triclinic CuIn₃Se₅(011̄) surface (P1, triclinic) was studied in r²SCAN, where its specific surface energy equals 0.4 J/m^2.

Within r²SCAN, tetragonal AlPO₄(210) surface (I4̄, tetragonal) is found to have a specific surface energy of 1.3 J/m^2.

Within r2SCAN+rVV10, tetragonal Ba₂ZnIn₇ (P4mm, tetragonal) is found to have a mass density of 6.76 g/cc, a decomposition energy ΔE_d (compound minus competing phases) of 0 meV per atom, a crystal binding energy relative to isolated atoms of 2.97 eV/atom and a density of states at the Fermi level of 0.28 per eV per atom.

chalcopyrite BeSnAs₂ was studied in ensemble Monte Carlo (on r2SCAN's valleys corrected by HSE06) (remark: with couplings borrowed from higher states), where its drift velocity of electrons at 600 K in an electric field of 100 kV/cm equals 0.46 10⁷ cm/s.

orthorhombic ZrMnIr(103) surface (Imma, orthorhombic) was studied in r²SCAN, where its work function equals 4.1 eV.

Within r²SCAN, langasite-type La₃Ga₅HfO₁₄ is found to have a lattice thermal conductivity κ_a at 300 K from r2SCAN BTE calculations of 1.22 W/m-K, a κ_lat,b (300 K, BTE, r2SCAN) of 1.22 W/m-K, a lattice thermal conductivity along [001] at 300 K obtained by solving the BTE with r2SCAN force constants of 1.72 W/m-K, a cutoff MFP giving half of the total lattice thermal conductivity at 300 K by the BTE with the r2SCAN meta-GGA of 7.1 nm, a direction-averaged phonon thermal conductivity of the isotopically pure crystal at 300 K from the Boltzmann transport equation with r2SCAN of 1.40 W/m-K and a four-phonon (4ph) share of scattering among the phonons responsible for heat transport at 300 K from the Peierls–Boltzmann equation in r2SCAN of 17.5 %.

monoclinic Mg₂ZnTe₃ (Cc, monoclinic) was studied in Boltzmann equation in r2SCAN, where its ratio of largest to smallest principal lattice thermal conductivity at 300 K from the phonon Boltzmann equation at the r²SCAN level equals 1.12, its smallest principal value of the lattice thermal conductivity tensor at 300 K from the Boltzmann transport equation with r²SCAN equals 10.23 W/m-K, its mean relative phonon linewidth at 300 K (BTE, r2SCAN) equals 0.88 % and its mean κ_lat at T = 300 K obtained by solving the phonon Boltzmann equation with r2SCAN force constants equals 10.72 W/m-K.

tetragonal ThGeO₄ (I4₁/amd, tetragonal) was studied in AMSET without the carriers' screening of phonons (r2SCAN's bands fitted to HSE06's, with spin-orbit coupling), where its AMSET electron drift mobility at T = 900 K equals 6 cm2/V·s, its AMSET power factor at 900 K and optimal electron doping equals 2.0 μW/(cm K²), its S (AMSET, n_e = 10¹⁹ cm⁻³, T = 900 K) equals -333 uV/K, its maximum figure of merit zT under electron doping at 900 K using an assumed lattice thermal conductivity equals 0.15, its AMSET-calculated n-type mobility at 900 K along the axis with the second-highest mobility equals 5 cm2/V·s and its Fröhlich scattering rate for electrons in the pristine material at 900 K equals 573.7 per ps.

Within phonons alone in r2SCAN, at 300 K, Heusler ScNi₂In is found to have a mean free path of conduction electrons at 300 K with the r2SCAN meta-GGA of 7.0 nm.

BaMg5Pd2 (Immm) was studied in r2SCAN+rVV10, where its shear modulus equals 20 GPa and its elastic modulus equals 51 GPa.

tetragonal ZnIn₂SnP₄ (I4̄2m, tetragonal) was studied in r2SCAN+rVV10, where its ΔH_f equals -0.3 eV/atom.

hexagonal ThRhSn (P6̄2m, hexagonal) was studied in r²SCAN, where its average volume per atom equals 23 Å3/atom.

monoclinic CuMnO₂ (C2/m, monoclinic) was studied in r2SCAN+U with independent particles and r2SCAN+U's gap, where its polarization anisotropy of the absorption onset equals 0.16 eV, its ε_∞ (IPA) equals 6.84 and its abs. coeff. (589 nm) equals 12.54 per μm.

Ti3SiN4 (Pm-3m) was studied in HSE (remark: the magnetic order is undecided), where its magnetic moment per atom equals 0.0 μ_B/atom.

Within r²SCAN, YScMg6 (P4/mmm) is found to have a mass density of 2.47 g/cc, a decomposition energy ΔE_d (compound minus competing phases) of 5 meV per atom and a density of states at the Fermi level of 0.49 per eV per atom.

Within Boltzmann equation in the hybrid HSE06, kesterite-type Ag₂ZnGeS₄ (temperature: 300) is found to have a direction-averaged lattice thermal conductivity κ_lat at 300 K from the HSE06 phonon BTE of 1.10 W/m-K, a smallest principal value of the HSE06 BTE lattice thermal conductivity tensor at 300 K of 0.99 W/m-K, a highest-to-lowest directional ratio of lattice thermal conductivity κ_l at 300 K obtained by solving the BTE with HSE06 of 1.16, an average phonon broadening relative to mode frequency at 300 K from the BTE with the HSE06 hybrid functional of 3.98 % and a κ_C/(κ_P + κ_C) at 300 K (phonon BTE, HSE06) of 10.39 %.

Within r²SCAN, monoclinic ScNb₂O₆ (P2₁/c, monoclinic) is found to have an average volume per atom of 12 Å3/atom.

Within r²SCAN, hexagonal KNi₂Ga₉ (P6̄2m, hexagonal) is found to have an average volume per atom of 18 Å3/atom.

Within r²SCAN, orthorhombic MoCoB₂ (Pnma, orthorhombic) is found to have a shear modulus of 167 GPa and an elastic modulus of 424 GPa.

Within the RPA on formation and cohesion (on r2SCAN's orbitals), Hf2Pd3Zn (P4mm) is found to have a random-phase-approximation (RPA) formation energy of -0.73 eV/atom and an atomisation energy per atom within the random phase approximation (RPA) of 4.82 eV/atom.

La3YO (Pm-3m) was studied in r2SCAN+rVV10, where its bulk modulus B equals 55 GPa.

Within Boltzmann equation in r2SCAN+U, orthorhombic BaCuO₂ (Cmcm, orthorhombic) is found to have a proportion of κ_lat due to intermode phonon tunnelling at 300 K (Boltzmann transport, r²SCAN+U) of 3.37 % and a mean fractional phonon linewidth ⟨Γ/ω⟩ at T = 300 K from r²SCAN+U of 2.5 %.

tetragonal Zr₂Ge(312) surface (I4/mcm, tetragonal) was studied in GGA-PBEsol, where its work function equals 3.8 eV.

Fe2CrAl (F-43m) was studied in r²SCAN, where its average volume per atom equals 13 Å3/atom.

Within Boltzmann equation in r2SCAN, with W's mass set to 59, monoclinic NiWO₄ (temperature: 300, mass of: W, mass: 59.0) (remark: without scattering by spins) is found to have a Tr(κ_ph)/3 at T = 300 K from the phonon Boltzmann equation at the r2SCAN level, with one atomic species assigned a different mass of 10.89 W/m-K, a phonon thermal conductivity κ_ph in the highest-κ direction at 300 K, from the Boltzmann equation with r2SCAN and a modified mass for one element of 14.30 W/m-K, a smallest principal component of the lattice thermal conductivity tensor at 300 K from the Boltzmann transport equation with r²SCAN and a modified mass for one element of 8.62 W/m-K, a r2SCAN-BTE phonon thermal conductivity anisotropy factor (highest/lowest direction) at 300 K after changing the atomic mass of one element of 1.66, a direction-averaged κ_L at 300 K without isotope scattering (r2SCAN phonon BTE, modified atomic mass for one element) of 11.00 W/m-K and a BTE-calculated LTC along the a axis at 300 K using r2SCAN with one element assigned a different mass of 9.81 W/m-K.

triclinic BaAlSi₅O₂N₇ (P1, triclinic) was studied in HSE, where its calculated smallest direct gap equals 5.76 eV, its mass density equals 3.69 g/cc and its decomposition energy ΔE_d (compound minus competing phases) equals -7 meV per atom.

Cu4HfTe4 (P-43m) was studied in r²SCAN, where its electronic part of the relative permittivity (ε_el) equals 9.42, its min ω_opt(Γ) equals 62 cm^-1, its ω_max(Γ) with LO–TO splitting equals 229 cm^-1, its average polar-mode frequency ⟨ω⟩ equals 138 cm^-1 and its lowest principal static relative permittivity equals 10.1.

The (-211) surface of Pd13Ge2 (P-1) was studied in r2SCAN+rVV10, where its specific surface energy equals 1.8 J/m^2.

monoclinic BiInO₄ (P2/c, monoclinic) was studied in r²SCAN, where its average volume per atom equals 13 Å3/atom.

ZrS2 (P-3m1) was studied in HSE06+D3 (remark: without LO-TO splitting), where its highest Γ-point phonon frequency equals 346 cm^-1. Experiment gives it a highest zone-centre phonon of 334 cm⁻¹ (1T trigonal, 300 K, micro-Raman spectroscopy).

Within r2SCAN+U, zinc-blende CoO (F4̄3m, cubic) is found to have a shear modulus of 37 GPa and an elastic modulus of 102 GPa. As measured, CoO (Fm-3m) has a shear modulus of 72 GPa (polycrystal, 298 K). As measured, CoO (cubic, Fm-3m) has a Young's modulus of 186 GPa (293 K, polycrystal average from single-crystal data).

Within HSE, monoclinic Tl₂Te₃ (C2/c, monoclinic) is found to have a calculated band gap of 1.1 eV. In experiments on it, the band gap is 0.7 eV.